- SrAu2Al2 (P4/nmm): HSEsol density of states within about 0.4 eV of the Fermi level 0.387 states/eV per atom
- VWTaC3 (P3m1), Cr substituting for V, 1 in 4: PBEsol+SOC density of states within about 0.4 eV of the Fermi level 0.501 states/eV per atom, net spin moment of the cell 1.251 μB, largest spin moment on one atom 1.473 μB, largest orbital moment on one atom, in size 0.016 μB
- (100) Hg<sub>4</sub>PbSe<sub>5</sub> surface (Imm2, No. 44), d<sub>slab</sub> = 8.8 Å: DFT (LDA) (remark: doubtful: it includes the strain energy of another functional's geometry) surface energy 0.4 J/m2
- Rb2TeBr4I2 (I4/m): DFT-HSE06 lattice constant a 7.945 Å, lattice constant c 11.61 Å, density 3.952 g/cm³, mean distance to the nearest neighbour 2.967 Å, shortest distance between two atoms 2.709 Å
- In<sub>3</sub>ZnPd<sub>4</sub>Ba<sub>2</sub> (C222, No. 21), neutral vacancy on the Ba sublattice, 30-atom supercell: DFT-PBEsol density of states within about 0.4 eV of the Fermi level 0.492 states/eV per atom
- Ag2Cu (P-3m1), Au substituting for Ag (site 2 of 3), 1 in 24: BEEF-vdW density of states within about 0.4 eV of the Fermi level 0.277 states/eV per atom
- elpasolite CrNaRb<sub>2</sub>F<sub>6</sub>: DFT-PBEsol volume 15 Å³/atom [measured: volume 14.91 Å³/atom (diffraction)]
- (11-20) CaSrF<sub>2</sub> surface (R-3m, No. 166), d<sub>slab</sub> = 12.3 Å: DFT-PBEsol work function 2.4 eV
- FeCuBr<sub>2</sub>I<sub>2</sub> (C2, No. 5), neutral interstitial He, 30-atom supercell: DFT-PBEsol (remark: not the ground state) largest shift of a host atom 0.274 Å
- Ga<sub>10</sub>NiLa<sub>2</sub> (I4/mmm, No. 139), neutral vacancy on the Ga sublattice (site 1 of 4), 26-atom supercell, elemental reference states: PET-MAD-S 1.6 (machine-learned potential) formation energy 0.5 eV
- (010) CdMgSSe surface (Pm, No. 6), d<sub>slab</sub> = 6.2 Å: DFT-HSE06 surface energy 0.5 J/m2
- Sn<sub>2</sub>Ge<sub>3</sub>Te<sub>5</sub> (Cm, No. 8), neutral Te self-interstitial, 40-atom supercell, elemental reference states: optB88-vdW (remark: doubtful: it includes the strain energy of another functional's geometry) formation energy 3.2 eV
- wurtzite ZnSe, C atom occupying a Se lattice site, substitution level 1/18: DFT-HSE06 theoretical widest gap near the Fermi level 1.860 eV, theoretical gap between filled and empty levels 0.000 eV, net spin moment of the cell 2 μB, largest spin moment on one atom 0.498 μB [measured: undoped ZnSe (wurtzite, P63mc): band gap 2.8 eV (0 K, direct)]
- trirutile Ta<sub>2</sub>MgO<sub>6</sub>, Ag atom occupying a Mg lattice site, substitution level 1/4: DFT-PBEsol (remark: doubtful) net spin moment of the cell 0.333 μB, largest spin moment on one atom 0.155 μB
- Bi<sub>3</sub>As<sub>5</sub>Te<sub>6</sub> (Pm, No. 6): DFT-HSE06 theoretical band gap 0.0 eV
- In4As3Sb (Pmm2), Sn substituting for In (next to 4 As), 1 in 16: DFT-r2SCAN (remark: doubtful: the k-mesh, or the interpolation on it, may be too coarse) lattice constant a 4.427 Å, lattice constant b 8.818 Å, lattice constant c 6.225 Å, mean distance from the doped site to its 4 nearest neighbours 2.677 Å
- (001) FeTlBr<sub>3</sub> surface (Pnma, No. 62), d<sub>slab</sub> = 22.6 Å: optPBE-vdW electron affinity 4.6 eV
- ZnCu<sub>4</sub>Mg<sub>5</sub> (P4/mmm, No. 123): WC density of states within about 0.2 eV of the Fermi level 0.314 states/eV per atom
- NbTi<sub>4</sub>CN<sub>4</sub> (I4/mmm, No. 139): DFT-PBEsol density of states within about 0.2 eV of the Fermi level 0.401 states/eV per atom, shear modulus (Hill average) 202.9 GPa, Young's modulus (Hill average) 497.4 GPa, elastic constant C11 556.0 GPa, elastic constant C12 215.7 GPa, elastic constant C13 130.6 GPa
- zinc-blende CdSe (F-43m, No. 216), Zr atom occupying a Cd lattice site, substitution level 1/16: DFT-HSE06 (remark: doubtful: the moment doesn't fit the electron count, so bands are partly filled on this k-mesh) theoretical widest gap near the Fermi level 1.643 eV, theoretical gap between filled and empty levels 0.000 eV, net spin moment of the cell 1.75 μB, largest spin moment on one atom 1.066 μB [measured: undoped CdSe (zincblende, F-43m): band gap 1.7 eV (300 K)]
- Ir5Pt (P4/mmm), (110) surface, 5.8 Å film: DFT-PBEsol work function 5.5 eV
- CoIrMn<sub>4</sub>Si<sub>2</sub> (P-4m2, No. 115), Pt atom occupying an Ir lattice site, substitution level 1/4: GAM (remark: doubtful) density of states within about 0.4 eV of the Fermi level 0.855 states/eV per atom, spin polarisation near the Fermi level -4.48 %, net spin moment of the cell 33.97 μB, largest spin moment on one atom 3.155 μB
- CuInTe2 (Fdd2): DFT-HSE06 theoretical band gap 1.0 eV [measured: CuInTe2 (I-42d): band gap 1.06 eV]
- WTa<sub>2</sub>TiN<sub>4</sub> (P3m1, No. 156): optB88-vdW (remark: doubtful: it includes the strain energy of another functional's geometry) formation energy -1.2 eV/atom